First-principles data

Formula, Space group, experiment, Functional, B0 [GPa]
ternary skutterudite Rh2Ge3Se3, R-3, -, r²SCAN, 110
perovskite BaZrS3, -, -, r2SCAN+rVV10, 79
monoclinic Li4Ca3Si2N6, C2/m, -, r²SCAN, 107
triclinic Mg24CrV5O30, P-1, -, r2SCAN+U, 169
triclinic Rb2TiO3, P-1, -, r²SCAN, 31
orthorhombic MoSeS, Pmma, -, r²SCAN, 38
Th3Bi, P4/nmm, -, r²SCAN, 60
trigonal NbRuW17S35, P3m1, -, r2SCAN+rVV10, 65
cubic CsNaO, P213, -, GGA-PBEsol, 28
LiGdAg2Ir2(SO4)6, Cc, -, r²SCAN, 64
triclinic Sr4Ce4O11(O2), P1, -, r²SCAN, 119
monoclinic Li2Sc3Zr5N9, Pm, -, r²SCAN, 203
monoclinic YMgZr3N5, C2/m, -, GGA-PBEsol, 212
α-Zn3V2O8, -, "bulk modulus 115 GPa (powder, high-pressure XRD to 15 GPa)", r²SCAN, 131
orthorhombic Fe2GaB2, Cmmm, -, r²SCAN, 226
monoclinic SmRu2Si2, P21/m, -, r²SCAN, 165